KLi3B4O8 (R-3): calculated and measured properties

Volume: calculated: r2SCAN 10.04 Å³/atom | experiment: 10.05 Å³/atom (296 K, diffraction)